formula, symmetry, case, method, volume per atom [A^3/atom], expt.
thallium bismuth telluride, "R-3m, No. 166", non-spin-polarized, r2SCAN+rVV10, 35, -
Mn2O(AsO4), "C2/c, No. 15", -, r2SCAN+U, 12, -
Mg7Zr2S11, "C2/m, No. 12", -, DFT-PBEsol, 19, -
vanadium pentoxide, "P4/nmm, No. 129", -, r2SCAN+U, 13, "V2O5 (Pmmn): volume 12.80 Å³/atom (292 K, diffraction)"
Eu2(BO3)Cl, "P-3m1, No. 164", -, DFT-PBE, 17, -
RbO4, "I-42m, No. 121", -, DFT (r2SCAN), 20, -
RaSr2I6, "P-31m, No. 162", -, r2SCAN+rVV10, 49, -
TiSi4C5, P3m1, -, DFT-PBE, 11, -
Ba2MnTiO6, "R3m, No. 160", -, r2SCAN+U, 13, -
Cs2NaAlAs2, Ibam, -, DFT-PBE, 33, -
CuCrF6, "R-3, No. 148", -, r2SCAN+U, 11, -
CsCuCl2, "I-42d, No. 122", -, DFT-PBE, 29, -
MnFe3N4, "P3m1, No. 156", -, DFT (r2SCAN), 11, -
CsCoS2, C2/c, -, DFT (r2SCAN), 29, -
SrZnCl4, "I4_1/a, No. 88", -, r2SCAN+rVV10, 25, -
Mg2IrGa, "Fm-3m, No. 225", -, DFT (r2SCAN), 16, -
RbTlO2, R-3m, -, DFT-PBE, 18, -
H4P3O3Cl7, "P1, No. 1", -, r2SCAN+rVV10, 20, -
LuFe4Si2, "Cmmm, No. 65", -, DFT (r2SCAN), 14, -
FeMoI5, Cmme, -, DFT (r2SCAN), 42, -
Sr3Ta2O8, "R-3m, No. 166", -, hybrid DFT (HSE06), 16, -
WTeCl7, "C2/m, No. 12", -, r2SCAN+rVV10, 26, -
CsB2F7, Fmm2, -, DFT-PBE, 18, -
LiCrVTe3, "R3c, No. 161", -, r2SCAN+rVV10, 23, -
Ti3Fe9Ge4, "Pm-3m, No. 221", -, DFT (r2SCAN), 12, -
LiGaSi, F-43m, -, DFT (r2SCAN), 16, volume 18.83 Å³/atom (diffraction)
CsBaCrF6, P63mc, -, r2SCAN+U, 16, -
BeCoF5, "C2/c, No. 15", -, r2SCAN+U, 12, -
Ti4Re3Pt, Im-3m, -, DFT-PBE, 15, -
LiHg2Br5, "Cm, No. 8", -, r2SCAN+rVV10, 30, -
beryllium metaphosphate, "I-42m, No. 121", -, DFT (r2SCAN), 15, BeP2O6 (P21/c): volume 11.51 Å³/atom (diffraction)
ZnCoS2, P3m1, -, DFT (r2SCAN), 19, -